Simulation summary

Ga2TeSe (space group P3m1)
functional: MACE-MPA-0+D3(BJ) (machine-learned potential)
K_0: 31 GPa

AlGaO3 (space group R32)
functional: PBE
frequency of the lowest Γ-point optical mode (negative values denote imaginary frequencies): 178.8 1/cm

Ba2LaNbO6 (space group C2/m), +2% biaxial strain in the (001) plane
functional: PBEsol
hole effective mass (harmonic mean over directions): 1.849 m₀
energy relative to the unstrained structure: 6.394 meV per atom
average of the two in-plane principal stresses (tension taken as positive): 3.335 GPa

MgCd2O3 (space group P-3m1), +2% biaxial strain in the (0001) plane
functional: GW (G₀W₀@PBE)
calculated bandgap: 1.41 eV

AlB2InN4 (space group Pm)
functional: PBE
Voigt–Reuss–Hill shear modulus: 72.65 GPa
aggregate Young's modulus Y (VRH): 191.7 GPa
Poisson's ratio (Voigt–Reuss–Hill average): 0.320
longitudinal sound speed in the polycrystalline material: 7.939 km s⁻¹
transverse acoustic velocity v_T in polycrystalline form: 4.089 km s⁻¹

NiPd (space group R-3m)
functional: r²SCAN
V/N: 13.1 Å³ per atom

Ba2FeO6Ta (space group P4/mmm), +3% isotropic strain within the (001) plane
functional: rSCAN
remark: not the ground state
net magnetic moment μ: 0.48 μ_B/atom

MoNbRh6 (space group P-6m2)
functional: r²SCAN
V/N: 14.3 Å³ per atom

C15 Pd2Sr
functional: RPBE
remark: without LO-TO splitting
highest-frequency Γ mode without LO–TO splitting: 185 1/cm

L11 CuPt
functional: LDA
remark: doubtful
mean density of states in a window of roughly ±0.2 eV centred on E_F: 0.393 states/eV per atom

ClTl (space group Fm-3m), +1.5% strain applied along the [001] axis
functional: PET-OMAD-S (machine-learned potential)
V/N: 32.0 Å³ per atom
experiment: unstrained ClTl (Pm-3m): volume 29.68 Å³/atom (diffraction)

CsRbClI (space group P4mm), -3.6% biaxial strain in the (001) plane
functional: optB88-vdW
calculated min. direct gap: 4.088 eV